Computed values

formula, space group, functional, result, expt.
Mg3Nb6O11, P-3m1, HSE06, magnetic moment per atom 0.00 μB/atom, -
CdPdSb, No. 216, r2SCAN, energy of the ZrBeSi-type phase relative to this phase 279 meV/atom, -
powellite (calcium molybdate), -, HSE06, calculated direct band gap 4.88 eV; calculated band-gap energy (incl. SOC) 4.88 eV, "band gap 3.79 eV (tetragonal scheelite, powder, UV-vis diffuse reflectance), band gap 4.5 eV (tetragonal scheelite, single crystal, optical absorption)"
Cd₂CuInSe₄, No. 121, HSE06, calculated direct band gap 1.04 eV, "Cd2CuInSe4 (alloy, F-43m): band gap 1.05 eV"
AlCdSSb, No. 29, r2SCAN+rVV10, modulus of rigidity (G) 24 GPa; Young modulus 62 GPa, -
crednerite CuMnO₂, -, r2SCAN, theoretical density 5.46 g/cm3; formation energy with respect to competing phases -3 meV/atom; atomization energy per atom 4.72 eV atom⁻¹, density 5.34 g/cm³ (crednerite)
RbLiCl2, Cmcm, r2SCAN, formation energy from the elements -2.16 eV atom⁻¹, -
Ag₂Ta, No. 191, r2SCAN, formation energy from the elements 0.36 eV atom⁻¹, -